GGA-PBE predicts that wurtzite beryllium telluride (P6_3mc) (remark: without LO-TO splitting) has a highest Γ-point phonon frequency of 494 cm⁻¹. In experiments on BeTe (F-43m), the highest zone-centre phonon is 461 cm⁻¹ (film, Raman scattering).

GFN1-xTB (tight binding) gives alpha-tin (Fd-3m) (under biaxial strain of +1.5% in the (001) plane) (remark: without LO-TO splitting) a highest Γ-point phonon frequency of 213 cm⁻¹. In the lab, Sn (diamond cubic (alpha-Sn), Fd-3m) shows a highest zone-centre phonon of 198 cm⁻¹ (film, 300 K, Raman spectroscopy).

GGA-PBE predicts that ordered Mg0.25Cd0.75S0.5Te0.5 (P3m1) (remark: without LO-TO splitting) has a highest Γ-point phonon frequency of 337 cm⁻¹.

rev-vdW-DF2 predicts that Ge2Si (I-4m2) (biaxially strained by +2% in the (110) plane, cell otherwise fixed) (remark: without LO-TO splitting) has a highest Γ-point phonon frequency of 374 cm⁻¹.

MACE-MPA-0 (machine-learned potential) gives PbGaHf6 (Pm-3) (remark: without LO-TO splitting) a highest Γ-point phonon frequency of 166 cm⁻¹.

GGA-PBEsol predicts that ordered Mg0.5Zn0.5O (R-3m) (-3% [0001] uniaxial strain) (remark: without LO-TO splitting) has a highest Γ-point phonon frequency of 545 cm⁻¹.

PET-OMat-S (machine-learned potential) predicts that AgNb3 (Pm-3m) (remark: without LO-TO splitting) has a highest Γ-point phonon frequency of 220 cm⁻¹.

LDA predicts that ScBN2 (R-3m) (remark: without LO-TO splitting) has a highest Γ-point phonon frequency of 749 cm⁻¹.